- face-centered cubic Ru: DFT (PBEsol) bulk modulus 347 GPa [experimental value: Ru (P63/mmc): bulk modulus 320.8 GPa (300 K)]
- Ag: DFT (PBEsol) bulk modulus 119 GPa [experimental value: bulk modulus 103.6 GPa (single crystal, from (C11+2C12)/3, ultrasonic)]
- wurtzite ZnTe: DFT (PBEsol) bulk modulus 51 GPa [experimental value: ZnTe (F-43m): bulk modulus 51 GPa]
- MgZr2O5 in Cmcm: rigid-ion Morse (force field) bulk modulus 162 GPa